Within r2SCAN meta-GGA, CrTiSi3C5 (P3m1) is found to have an E_form of -0.11 eV per atom.

GeO₂ (germanium oxide) (Ama2) was studied in HSE06 hybrid DFT, where its theoretical bandgap energy equals 5.68 eV. Experiment gives GeO2 (rutile, P42/mnm) a band gap of 4.6 eV.

Ta2CSb (P63/mmc) was studied in optB88-vdW, where its average DOS within approximately ±0.2 eV of the Fermi level equals 0.496 states/eV per atom.

Ga₅RhSc (P4/mmm) was studied in r2SCAN meta-GGA, where its basal-plane ρe-ph at room temperature equals 14.71 μΩ·cm, its ρc (phonon-limited, 300 K) equals 22.14 μΩ·cm, its λe-ph equals 0.380 and its mean free path le of conduction electrons at room temperature equals 9.452 nm.

Within r2SCAN meta-GGA, Rh₂MgCaGe₂ (P-3m1) is found to have a ρ(300 K) of 20.3 μΩ·cm.

Within r2SCAN meta-GGA, In5P2As3 (I-4m2) is found to have an elastic modulus C13 of 48.36 GPa, an elastic modulus C33 of 88.51 GPa, an elastic modulus C44 of 41.32 GPa, a VRH Poisson's ratio of 0.285, an estimated Vickers hardness (empirical correlation) of 4.701 GPa and a longitudinal sound velocity vl (polycrystalline) of 4.449 km/s.

Within r2SCAN+rVV10, PbZnAs₂ (R3m) (remark: doubtful: it includes the strain energy of another functional's geometry) is found to have an E_form of -0.07 eV per atom.

BiNa₃Se₄ (I-42m) was studied in r2SCAN meta-GGA, where its CBM effective mass equals 0.52 m0.

Within rVV10, Pt₂SnSe₆ (P-3m1) (ε_biax = +0.5% in the (0001) plane) is found to have an atomic volume of 23.5 Å^3/atom.

InRh₂Ti (P4/mmm) was studied in DFT-LDA, where its E_form equals -0.68 eV per atom.

CdAlInS4 (I-4) was studied in mBEEF, where its atomic volume equals 25.7 Å^3/atom.

Within GGA-PBEsol, In₃B₃As₄Sb₂ (P3m1) is found to have an E_form of 0.35 eV per atom.

Within DFT-LDA, A15 PtCr₃ (Pm-3n) is found to have an atomic volume of 12.0 Å^3/atom. In the lab, PtCr3 (Pm-3n) shows a volume of 13.08 Å³/atom (diffraction).

Within r2SCAN meta-GGA, BiRb₂CsF₆ (R3) (ε_biax = +1% in the (0001) plane) (remark: without LO-TO splitting) is found to have an ω_max(Γ) of 425 cm^-1.

ZnFeRuTa (F-43m) was studied in HISS (remark: doubtful: the result may have an error that comes from the set-up or the analysis; without LO-TO splitting), where its ω_max(Γ) equals 226 cm^-1.

Within PBEsol+D3(BJ), Sr₂GeSe₄ (Ama2) is found to have a theoretical bandgap energy of 1.52 eV. In the lab, it shows a band gap of 2.0 eV (optical).